DFT results

ordered Sc$_{0.25}$In$_{0.25}$Al$_{0.5}$N (space group No. 12)
functional: HSE06
remark: without LO-TO splitting
highest zone-center phonon frequency: 688 cm-1

AgPO$_3$ (space group No. 12)
functional: PBEsol
volume: 10.9 Å³/atom
measured: AgPO3 (P21/c): volume 13.11 Å³/atom (diffraction)

HfRhPtSi (space group I-4m2)
functional: PET-OMat-S (machine-learned potential)
volume: 15.6 Å³/atom

CaMg$_3$La$_2$ (space group No. 123)
functional: MACE-MPA-0 (machine-learned potential)
bulk modulus: 32 GPa

YRhNiIn (space group No. 44)
functional: PBEsol+DMFT
largest lasting moment of a d shell in the paramagnet: 0.131 μB
largest instantaneous moment of a d shell: 1.168 μB
mass enhancement of the quasiparticles: 1.245

ordered AlP$_{0.4}$As$_{0.4}$Sb$_{0.2}$ (space group No. 160)
functional: HSEsol
calculated smallest direct gap: 1.472 eV

LaCu (space group No. 194)
functional: r2SCAN
formation energy: -0.07 eV/atom

Ba$_4$PCl$_5$ (space group No. 71)
functional: MACE-MPA-0 (machine-learned potential)
lowest optical phonon at the zone centre (negative if imaginary): 37.37 cm⁻¹

HfCuAl (space group No. 129)
functional: SevenNet-l3i5 (machine-learned potential)
elastic constant C44: 26.30 GPa
Poisson's ratio (Hill average): 0.380
longitudinal speed of sound in a polycrystal: 4.382 km/s
transverse speed of sound in a polycrystal: 1.930 km/s
elastic Debye temperature: 254.3 K

Hf$_5$AlC$_2$ (space group No. 187)
functional: PBEsol
lowest optical phonon at the zone centre (negative if imaginary): 46.08 cm⁻¹
resistivity from phonons at 300 K (in the basal plane): 25.34 μΩ cm
resistivity from phonons at 300 K (along c): 149.3 μΩ cm
electrons' mean free path at 300 K: 7.213 nm

Na3PoF (space group Pm-3m)
functional: r2SCAN
lattice constant a: 4.747 Å
density: 4.611 g/cm³
mean distance to the nearest neighbour: 2.570 Å
mean distance from Na to its 2 nearest neighbours: 2.373 Å

B$_3$P$_2$Bi (space group No. 156), on the lattice of B3P2Sb
functional: LDA
density of states within about 0.4 eV of the Fermi level: 0.087 states/eV per atom

CaTc2O8 (space group P-3m1)
functional: r2SCAN+D3(BJ)
mean electron effective mass: 1.82 m_e

MgZn$_2$S$_3$ (space group No. 119), +1.5% shear strain between [001] and [110]
functional: vdW-DF-cx
energy relative to the unstrained cell: 0.488 meV/atom
shear stress: 0.528 GPa

BaFeZnF6 (space group P312)
functional: HSE06
formation energy: -3.05 eV/atom

YNi2B2C (space group I4/mmm), +1.2% biaxial strain in the (100) plane
functional: HSE06
calculated band gap: 0.00 eV
measured: unstrained YNi2B2C (I4/mmm): band gap 0 eV (a metal, no gap)